Calculated properties

crystal & space group & case & method & remark & result & measured \\
\hline
SrVP₂O₈ & C2/m, No. 12 & - & PBEsol & - & heat of formation -2.6 eV per atom & - \\
Mg2VO3 & Immm & - & LAK & doubtful: it includes the strain energy of another functional's geometry & heat of formation -2.8 eV per atom & - \\
Zr₃S₂Se₄ & R3, No. 146 & +2% uniaxial strain along [0001] & rVV10 & - & lowest optical-branch frequency at the BZ center (negative for an imaginary mode) 58.46 cm⁻¹ & - \\
CaAg₂In & Fm-3m, No. 225 & at 3 GPa & N12-SX & - & DOS near E_F (about ±0.2 eV) 0.332 states/eV per atom; Fermi velocity averaged over the Fermi surface 9.919 10⁵ m/s & - \\
RhRuAl₂ & Fm-3m, No. 225 & - & PET-OMAD-S (machine-learned potential) & - & shear modulus (VRH average) 114.4 GPa; Hill Young's modulus E_H 287.7 GPa; elastic stiffness coefficient c11 343.2 GPa; elastic stiffness coefficient c12 124.6 GPa; elastic stiffness coefficient c44 118.0 GPa; Poisson's ratio (Voigt–Reuss–Hill average) 0.257 & - \\
MoCu3Zn2 & P4/mmm & - & PET-OMat-S (machine-learned potential) & without LO-TO splitting & ω_max(Γ) 228 cm⁻¹ & - \\
Mg₃Ni₅PdSb₃ & Imm2, No. 44 & - & MACE-MPA-0 (machine-learned potential) & - & cell volume per atom 15 A^3/atom & - \\
RbAlCl₆ & P1, No. 1 & - & PBEsol & - & θ_D from the mean sound velocity 112.8 K & - \\
inverse perovskite Ti₃InN & - & - & HSE06 & - & cell volume per atom 14 A^3/atom & - \\
chalcopyrite AgGaSe₂ & I-42d, No. 122 & at 3 GPa & HSE06 & without LO-TO splitting & ω_max(Γ) 261 cm⁻¹ & AgGaSe2 (I-42d) at ambient pressure: highest zone-centre phonon 252.1 cm⁻¹ (polarised infrared spectroscopy) \\
Al₂InP₃ & P6₃22, No. 182 & -2.4% biaxial strain in the (10-10) plane & PET-OMAD-S (machine-learned potential) & without LO-TO splitting & ω_max(Γ) 371 cm⁻¹ & - \\
TiAuAl & Immm, No. 71 & - & EAM (force field) & - & cell volume per atom 18 A^3/atom & - \\
cubic perovskite BaFeO₃ & - & +1.2% biaxial strain in the (111) plane & HISS & - & lowest optical-branch frequency at the BZ center (negative for an imaginary mode) 143.4 cm⁻¹ & - \\
Si & Ia-3 & - & MS-B86bl & - & cell volume per atom 18 A^3/atom & volume 18.26 Å³/atom (diffraction) \\
ScZr₂Si & I-4m2, No. 119 & - & r²SCAN & - & DOS near E_F (about ±0.2 eV) 0.894 states/eV per atom; Fermi velocity averaged over the Fermi surface 2.696 10⁵ m/s; Drude ħω_p (rms average over x, y and z) 3.199 eV; Drude plasma frequency for light polarized in the basal plane 3.573 eV; Drude ħω_p (c-axis component) 2.272 eV; product of resistivity and electron mean free path, averaged over directions 13.95 10⁻¹⁶ Ω m² & - \\
GaAlNP & R3m, No. 160 & -1% biaxial strain in the (0001) plane & BLYP+D3(BJ) & - & strain energy per atom 2.125 meV/atom; mean biaxial stress (tension positive) -2.097 GPa & - \\